Crystal & Space group & Case & Theory & Remark & Result & measured \\
\hline
NH$_{3}$ adsorbate on the Si termination of hexagonal MoSi$_{2}$(10-11) & - & - & detailed balance with unit sticking on r²SCAN+rVV10//rev-vdW-DF2 & the same calculation in rev-vdW-DF2 missed its lab check on binding energies & common logarithm of the desorption rate coefficient k$_{des}$ in s⁻¹ at 200 °C 5.4; common logarithm of the desorption rate coefficient k$_{des}$ in s⁻¹ at 300 °C 7.2; common logarithm of the desorption rate coefficient k$_{des}$ in s⁻¹ at 400 °C 8.4 & - \\
third intermediate in the aqueous cleavage of the Si-O bond of Si(OSiH3)(OH)F-OSiH3 (a cluster model of SiO2) by water (helped by H3PO4) & - & 3 further explicit waters, etchant at 1 mol/L, associative path; at this point: adduct & B3LYP-D4/C-PCM & - & interatomic distance r(Si-O) for the bond to the departing group 1.913 Å & - \\
amorphous SiO2 with 4.1 OH per nm² & - & N atom (in C2H6NSn; bonded to 2 C and Sn) of the adsorbed product of the step O-H* + (O)2Sn(NMe2)2* → (O)3Sn(NMe2)* + HNMe2 (earlier: Sn(NMe2)4 binds at O-H and loses NMe2 as HNMe2, then the grafted group loses NMe2 as HNMe2 to another O-H), coverage 0.69 per nm² & PBEsol ΔSCF on r²SCAN+rVV10 geometries & not checked against measurements; one small patch, and a learned potential made the glass; the surface is metastable, as it has a lower form; the product may have lower forms & N 1s BE shift vs. N bonded to 2 C and Sn in Sn(NMe2)4(g) 0.96 eV & - \\
splitting of chemisorbed SiFI₃ into adsorbed SiFI₂ and an iodine adatom on Si-terminated CoSi₂(111) & - & - & rev-vdW-DF2 & not checked against measurements & reaction energy at infinite separation of the adsorbed species -1.37 eV & - \\
surface reaction CH$_{2}$CCH_ads → CHCCH_ads + H_ads on single-crystal Ru(10-11) & - & - & rev-vdW-DF2 & not checked against measurements & reaction energy at infinite separation of the adsorbed species -0.41 eV & - \\
MoN & #62 & ruthenium-for-molybdenum substitution (Ru$_{\mathrm{Mo}}$), chemical-potential range limited by precipitation of the pure elements or by vacancies forming spontaneously, without other compounds as competing phases & optB86b-vdW on r²SCAN geometries & not checked against measurements; the perfect host can distort, which makes this less sure & dissolution energy of Ru from bulk Ru (Mo-rich) 1.88 eV; dissolution energy of Ru from bulk Ru (N-rich) 0.81 eV & - \\
O_N in the TiN(001)/a-Al$_{2}$O$_{3}$/TiN(001) stack & - & located in the electrode at a distance of 4.2 Å from interface #1, CN = 6 (Ti), areal concentration 8.6×10¹³ cm⁻² & HSE06 & one site in one model; only its sign was checked against measurements & change in electron barrier height, ΔΦ$_{B}$,n (positive = higher EWF) 0.04 eV & - \\
unsupported (111) nanosheet comprising 5 cationic layers of orthorhombic Pca21-ZrO$_{2}$ & - & polarization along c, HCl adsorbed on both sides, 3 per side per 46 Å² surface cell & r²SCAN+rVV10 & not checked against measurements; includes the effect of the field from its faces' net charge; it may have no barrier to the lower form; only metastable & excess normal force per unit width per face along the 7.17 Å cell edge (positive in tension) -1.45 N/m; excess in-plane normal force per unit width per face perpendicular to the 7.17 Å cell edge (positive in tension) -1.62 N/m; per-face excess shear stress magnitude along the 7.17 Å cell vector 0.82 N/m & - \\
Co$_{2}$Al$_{5}$ & #194 & - & rev-vdW-DF2 & - & atomic volume 13.7 Å³ per atom & volume = 13.67 Å³/atom (diffraction) \\
gas-phase dissociation AlHEt⁺ → AlH⁺ + C2H5 & - & - & ωB97M-V//ωB97X-D3(BJ) & not checked against measurements & fragmentation energy at 0 K 3.41 eV & - \\
tetragonal (P42/nmc) Hf0.5Zr0.5O2 with Ce on 6.25% of the cation sites & - & clamped to the polar phase's (111) plane at -1% biaxial strain, in its own lowest orientation, one quasi-random Hf15Zr15Ce2O64 cell & r2SCAN & not checked against measurements & orientationally averaged ε$_{∞}$ 5.04 & - \\
the gas-phase dissociative ionization e⁻ + Nb(O)Me2 → NbMe2⁺ + O + 2 e⁻ & - & - & PBE0-D3(BJ)//ωB97X-D3(BJ) & not checked against measurements & thermochemical reaction threshold ΔE(0 K) 14.20 eV & - \\
amorphous indium gallium zinc oxide (In:Ga:Zn = 10:1:1 in atomic ratio) with interstitial hydrogen & - & number of atoms: 177, sample index: 7 & r2SCAN & a learned potential made the glass; not checked against measurements; the RPA puts such levels lower in energy & energy below the CB edge at which the formation energies of the most stable +1 site and the most stable -1 site cross (hydride only for charge -1) -1.21 eV & - \\
amorphous In-Ga-Zn-O (In:Ga:Zn = 1:1:4) & - & O atom (neighbours Ga at 1.85 Å (which has 4 O), Zn at 1.90 Å (4 O), Zn at 1.97 Å (4 O)), quenched, defect-free, sample ID 2, 1 eV broadening applied, energy calibrant: measured ZnO peak & LAK with a full core hole on r²SCAN geometries & such values missed their lab check; a learned potential made the glass & O K-edge absorption threshold (taken at a cross-section of 0.25 Mb) 532.21 eV; center of gravity of the O K-edge absorption from 528 to 548 eV 538.45 eV; 1st peak energy in O K-XANES (of 2 peaks) 534.2 eV; hν at the 2nd of 2 O K-edge absorption maxima 543.4 eV & - \\
Pca2_1 ZrO$_{2}$:(La,Gd) with 6.25% La and 6.25% Gd on the cation sublattice and 3.12% charge-compensating V_O on the O sublattice & - & zero stress, single Zr$_{28}$La$_{2}$Gd$_{2}$O$_{62}$ SQS, homogeneous polarization switching via the tetragonal phase & HSE06 on r²SCAN+rVV10 geometries & not checked against measurements; the polar phase is strongly distorted; the tetragonal structure is distorted; the reversed state isn't stable & energy barrier to attain the tetragonal phase 12.4 meV per formula unit & - \\
oxygen vacancy near the a-HfO$_{2}$/a-In$_{2}$O$_{3}$ interface & - & 2.4 Å into the amorphous In2O3 from interface 1, total charge 0, reaction: the O vacancy + H2 → 2 H on its cations & r²SCAN + transition-state theory with a kT/h prefactor & one path at one site in one model; a route with other bond changes is lower; may include a change elsewhere in the stack; not checked against measurements & log10 of the ZPE-corrected reverse rate constant in s⁻¹ at 125 °C 1.3; log10 of the ZPE-corrected reverse rate constant in s⁻¹ at 400 °C 6.3 & - \\